Calculated properties

Crystal	Space group	System	Theory	Remark	Result	experiment
BeCN$_2$	I-4m2, no. 119	+2% uniaxial strain parallel to [001]	PET-OMat-S (machine-learned potential)	-	energy relative to the unstrained cell 4.459 meV/atom; uniaxial stress, positive in tension 7.734 GPa	-
Mg2Zn4SSe2Te3	Pm	-	r²SCAN+D4	-	electron effective mass 0.17 electron masses	-
MgZn$_2$O$_3$	I4/mmm, no. 139	-	BLYP+D3(BJ)	-	theoretical band gap 1.74 eV	MgZn2O3 (alloy, P63mc): band gap 3.99 eV (film, optical transmission)
CuSc$_2$CrO$_6$	C2/m, no. 12	-	PET-OMat-S (machine-learned potential)	doubtful: it relaxed to a cell whose proportions differ from the given one's by over 8%	elastic Debye temperature 453.3 K	-
Cd$_2$Zn$_2$S$_3$Se	Cmm2, no. 35	-	DFT-PBEsol	-	formation energy -0.69 eV per atom	-
Pb$_3$Sn$_3$Se$_2$Te$_4$	C2/m, no. 12	+1.5% (010) biaxial strain	DFT-r2SCAN	-	volume 32.7 Å³ per atom	-
hexagonal close-packed aluminium	-	-	MS2	-	density of states within about 0.2 eV of the Fermi level 0.406 states/eV per atom; mean Fermi velocity 15.32 10⁵ m/s	-
MoCo$_2$	Immm, no. 71	+2% (001) biaxial strain	DFT-PBEsol	-	lowest optical phonon at the zone centre (negative if imaginary) 135.5 cm⁻¹	-
Pd5Zn	Cmmm	-	DFT-PBEsol	without LO-TO splitting	highest zone-center phonon 225 cm⁻¹	-
KLiBe$_2$As$_2$	P-3m1, no. 164	-	DFT-PBEsol	-	hole mass (harmonic mean over directions) 0.348 m_e; shear modulus (Hill average) 29.73 GPa; Young's modulus (Hill average) 70.52 GPa; elastic constant C11 153.2 GPa; elastic constant C12 30.19 GPa	-
Ca$_2$Sc$_2$O$_5$	C2/m, no. 12	-	MACE-MPA-0 (machine-learned potential)	-	bulk modulus 129 GPa	-
Ba4MgSe5	R-3m	-	DFT-PBEsol	-	elastic Debye temperature 209.2 K	-
NbNiPt2	Pmmn	-	BLYP	doubtful: it includes the strain energy of another functional's geometry	formation energy -0.56 eV per atom	-
Na$_2$PbSnCl$_6$	R3, no. 146	-	DFT-PBEsol	-	static dielectric constant 19.3	-
lanthanum lutetium oxide	Pnma, no. 62	-1% uniaxial strain parallel to [100]	DFT-r2SCAN	-	lowest optical phonon at the zone centre (negative if imaginary) 75.43 cm⁻¹; mean electronic relative permittivity 4.362; long-wavelength refractive index (mean over directions) 2.089	-
WFe2ScN	P4/mmm	-	WC	-	magnetic moment 0.00 μB per atom	-
Mg5Ag	R32	on the lattice of Mg5In	DFT-PBEsol	-	resistivity times mean free path, ρλ (along c) 11.00 10⁻¹⁶ Ω m²	-
Ba2RhNbO6	Fm-3m	-	DFT-PBEsol	without LO-TO splitting	highest zone-center phonon 773 cm⁻¹	-
K$_2$CaGeO$_4$	I-4, no. 82	-	BLYP+U	doubtful: it relaxed to a cell whose proportions differ from the given one's by over 8%	theoretical smallest direct gap 3.165 eV	-
BaGa2O4	Ama2	-	MACE-MPA-0 (machine-learned potential)	-	shear modulus (Hill average) 32.93 GPa; Young's modulus (Hill average) 85.69 GPa; highest zone-centre vibration of the computed cell 739.5 cm⁻¹; Poisson's ratio (Hill average) 0.301; longitudinal speed of sound in a polycrystal 4.867 km/s; transverse speed of sound in a polycrystal 2.595 km/s	-
Ga$_3$BiSe$_4$Te$_2$	Cm, no. 8	-	r²SCAN+rVV10	-	volume 27.6 Å³ per atom	-
Li2ZnGeS4	No. 121	-	TASK	-	hole mass (harmonic mean over directions) 1.418 m_e	-
Mg6In2N	Fm-3m	-	DFT-PBEsol	-	volume 19.0 Å³ per atom	-
Nb3P2	P4/mbm	-	MACE-MPA-0 (machine-learned potential)	without LO-TO splitting	highest zone-center phonon 354 cm⁻¹	-
CdHgSeTe	P3m1, no. 156	-	PET-OMat-S (machine-learned potential)	-	formation energy -0.34 eV per atom	-
HfZrMn4	F-43m	-	AM05	-	density of states within about 0.2 eV of the Fermi level 1.099 states/eV per atom; spin polarisation near the Fermi level 35.44 %; largest spin moment on one atom 0.751 μB	-
Sc$_6$Bi$_2$SbS$_3$	C2/m, no. 12	+1.6% uniaxial strain parallel to [010]	r²SCAN+D3(BJ)-ATM+SOC	-	volume 21.5 Å³ per atom	-
CuNbAl$_2$	P4/mmm, no. 123	-	DFT-r2SCAN	-	density of states within about 0.2 eV of the Fermi level 0.258 states/eV per atom; mean Fermi velocity 6.130 10⁵ m/s; shear modulus (Hill average) 94.73 GPa; Young's modulus (Hill average) 234.1 GPa; elastic constant C11 257.4 GPa; elastic constant C12 96.69 GPa	-
ZnSbP	P3m1, no. 156	in the unit cell of HgSbP	DFT (LDA)	-	density of states within about 0.2 eV of the Fermi level 0.236 states/eV per atom; mean Fermi velocity 4.983 10⁵ m/s	-
TaNbRu4Pt2	I4/mmm	-	DFT (LDA)	-	density of states within about 0.2 eV of the Fermi level 0.813 states/eV per atom	-
SrYF5	P-1	-	DFT-PBEsol	-	shear modulus (Hill average) 26.80 GPa; Young's modulus (Hill average) 68.05 GPa; Poisson's ratio (Hill average) 0.269; longitudinal speed of sound in a polycrystal 4.692 km/s; transverse speed of sound in a polycrystal 2.636 km/s	-
Na2SrPbBr6	R3	on the lattice of Na2SrPbCl6	DFT-PBEsol	-	theoretical smallest direct gap 3.759 eV	-